Computed values

## BaIn2 [Imma]
r2SCAN results
volume: 33 Å³ per atom

## cubic InNiPtHf [#216]
HSE06 results
volume: 17 Å³ per atom

## tetragonal ZnSrF4 [#88]
HSE06 results
calculated band gap: 7.5 eV

## tetragonal AlSnMn [#131]
PBEsol results
elastic constant C13: 54.05 GPa
elastic constant C33: 283.8 GPa
elastic constant C44: 50.98 GPa
largest spin moment on one atom: 1.660 μB
Poisson's ratio (Hill average): 0.235
longitudinal speed of sound in a polycrystal: 5.288 km/s

## rhombohedral Sn3Mg2S5 [#166]
PBEsol results
volume: 21 Å³ per atom

## monoclinic KBr2 [#12], biaxial ε_∥ = +3%, (100) plane
AM05 results
volume: 43 Å³ per atom

## zinc-blende SiGe [#216]
r2SCAN results
volume: 21 Å³ per atom

## Ti4PtAg [Cmmm]
PBEsol results
volume: 16 Å³ per atom

## trigonal InCuSe2 [#156]
r2SCAN0 results
calculated smallest direct gap: 0.400 eV
measured: InCuSe2 (chalcopyrite, I-42d): band gap 1.01 eV (quoted experimental gap-composition relation)

## tetragonal Al5CoMo [#123]
PBEsol results
remark: without LO-TO splitting
highest zone-center phonon: 378 cm⁻¹

## Rb2NaAgTiS4 [C222]
PBEsol results
remark: without LO-TO splitting
highest zone-center phonon: 416 cm⁻¹

## rhombohedral GaTa2C [#166]
vdW-DF-cx results
remark: doubtful: it includes the strain energy of another functional's geometry
formation energy: -0.5 eV per atom

## CaZnP [C2/m], +3% uniaxial strain along [010], other dimensions held
HSE12s results
calculated smallest direct gap: 1.211 eV
energy relative to the unstrained cell: 6.184 meV/atom
uniaxial stress, positive in tension: 2.931 GPa

## monoclinic Al2CuTa3 [#6]
PBEsol results
volume: 16 Å³ per atom

## rhombohedral Sr2SeTe [#160]
PBEsol results
remark: without LO-TO splitting
highest zone-center phonon: 163 cm⁻¹

## Ni2SiO4 spinel, biaxial ε_∥ = +1.5%, (111) plane
TASK results
magnetic moment: 0.6 μB per atom

## tetragonal TiMgBaSe4 [#125]
r2SCAN+SOC results
calculated band gap: 2.2 eV

## monoclinic Cs3Fr3H2F4 [#12]
PBEsol results
static dielectric constant: 11

## tetragonal ZrCu2MgTe4 [#121]
r2SCAN+rVV10 results
hole mass (harmonic mean over directions): 0.997 m_e

## trigonal PNO [#145]
AFQMC results
cohesive energy: 4.919 eV/atom

## orthorhombic AlSc4YN6 [#47]
HISS results
calculated band gap: 1.7 eV

## orthorhombic Ti4SiCN2 [#25]
HISS results
volume: 13 Å³ per atom

## orthorhombic GaNi4Y [#65]
PBEsol results
volume: 14 Å³ per atom

## SrCaBr2 [R-3m]
r2SCAN results
volume: 40 Å³ per atom

## cubic Al3BN4 [#215], 3 GPa
r2SCAN results
static dielectric constant: 9

## tetradymite-type Bi2Te2Se [R-3m], +3.6% shear strain between [11-20] and [1-100]
rVV10 results
remark: doubtful: the gap is so narrow that the bands may be crossed or inverted
calculated smallest direct gap: 0.022 eV
measured: unstrained Bi2Te2Se (kawazulite, rhombohedral tetradymite-type, R-3m): band gap 0.3 eV (single crystal, 295 K, infrared reflectance with Kramers-Kronig analysis)

## tetragonal In2ZnTi [#123], with the lattice vectors of ScZnIn2
r2SCAN results
resistivity times mean free path, ρλ (along c): 18.77 10⁻¹⁶ Ω m²

## BeMg3S4 [I-42m]
PET-OMAD-S (machine-learned potential) results
lowest optical phonon at the zone centre (negative if imaginary): 120.6 cm⁻¹

## monoclinic IrNb [#10]
PET-OMat-S (machine-learned potential) results
formation energy: -0.5 eV per atom

## tetragonal Co3CdO4 [#115]
PBEsol+SOC results
remark: not the ground state
magnetic moment: 1.1 μB per atom

## graphite (C) [#194], uniaxially strained by +2% along [1-100], zero transverse strain
vdW-DF3-opt1 results
energy relative to the unstrained cell: 10.66 meV/atom
uniaxial stress, positive in tension: 20.40 GPa

## monoclinic Nb2ScLuO8 [#8]
r2SCAN+D3(BJ)-ATM results
remark: doubtful
hole mass (harmonic mean over directions): 4.200 m_e